ordered Sn0.5Si0.5O2 (F-43m); B3LYP; calculated direct band gap: 4.803 eV
CaFeSn (Imm2); GGA-PBE; length of lattice vector a: 4.654 Å; length of lattice vector b: 22.39 Å; lattice parameter c: 7.831 Å
HfZrTi2S8 (Pm); PBE0+D3(BJ)-ATM; calculated E_g: 2.0 eV
In3SbS2Se4 (Cm); PBE+D3(BJ); formation energy per atom: -0.5 eV per atom
SrYCoO4 (Cmcm), Amm2 order with 78% unlike pairs; GGA-PBEsol; calculated E_g: 0.0 eV
TiW (Cmmm), +1.2% uniaxial strain along [001]; PET-MAD-S 1.6 (machine-learned potential); lowest optical-branch frequency at the BZ center (negative for an imaginary mode): 136.2 cm-1
K2Y2S3O (Pm); MACE-MPA-0 (machine-learned potential); volume: 24 Å³/atom
Co3Pd (Imm2), -1.2% biaxial strain in the (010) plane; PET-OMat-S (machine-learned potential); volume: 12 Å³/atom
BaAl2HfO6 (P4/mmm); revPBE; calculated direct band gap: 2.582 eV
MoReSe4, nanosheet, on the lattice of MoReS4; GGA-PBE; electron work function: 4.2 eV
FeCoPdNi (Pmmm); SevenNet-0 (machine-learned potential); formation energy per atom: 0.0 eV per atom
ordered GaP0.5As0.5 (Cmm2); GGA-PBEsol; length of lattice vector a: 7.845 Å; length of lattice vector b: 15.69 Å; lattice parameter c: 5.544 Å; crystallographic density D_x: 4.778 g cm⁻³; mean distance to the closest neighbouring atom: 2.383 Å; shortest As nearest-neighbour distance: 2.426 Å
3R-molybdenum(IV) sulfide (R3m), +2.25% biaxial strain in the (0001) plane, other dimensions held; GFN1-xTB (tight binding) (remark: doubtful: it relaxed to a cell whose proportions differ from the given one's by over 8%); E_strain: 10.56 meV per atom; average in-plane stress (tensile positive): 4.063 GPa
chalcopyrite copper aluminium disulphide, +2% uniaxial strain along [001]; LDA; volume: 18 Å³/atom [experimental value: unstrained CuAlS2 (I-42d): volume 18.57 Å³/atom (diffraction)]
GST225 (Cm); GGA-PBEsol; shortest Ge nearest-neighbour distance: 2.755 Å; distance from germanium to the furthest atom in its first coordination sphere: 3.177 Å
NbReS2Se2 (P3m1); optB86b-vdW; total magnetic moment per atom: 0.0 μ_B/atom
rutile HfO2 (P42/mnm), +3% biaxial strain in the (001) plane; HSE06@PBE; calculated direct band gap: 5.532 eV [experimental value: unstrained HfO2 (phase not stated): smallest direct gap 5.9 eV]
Pb3CdSSe3 (R3m); HSE; calculated direct band gap: 0.900 eV
Mg3CdHgSSe4 (Pm), +2.4% biaxial strain in the (001) plane; GGA-PBE; average electron effective mass: 0.10 mₑ
indium sulphide (R-3m), +1% uniaxial strain along [1-100]; PBE+D3(BJ); volume: 22 Å³/atom [experimental value: unstrained In2S3 (R-3c): volume 21.83 Å³/atom (diffraction)]
Ba2NiB2O6 (C2/m); PBE+U; formation energy per atom: -2.8 eV per atom
Ti2SSe2Te (P3m1), +3% biaxial strain in the (0001) plane; LDA (remark: doubtful); electronic DOS in a window of about ±0.2 eV centered on the Fermi energy: 0.525 states/eV per atom
ordered Hf0.5Zr0.5O2 (Pc), -1.6% biaxial strain in the (001) plane; HSE06@PBE; calculated direct band gap: 6.211 eV
Hf3NbO8 (I-42m); GGA-PBEsol (remark: doubtful: the average over energy may be far from the value at the Fermi level itself, and can even change the other way); electronic DOS in a window of about ±0.4 eV centered on the Fermi energy: 0.340 states/eV per atom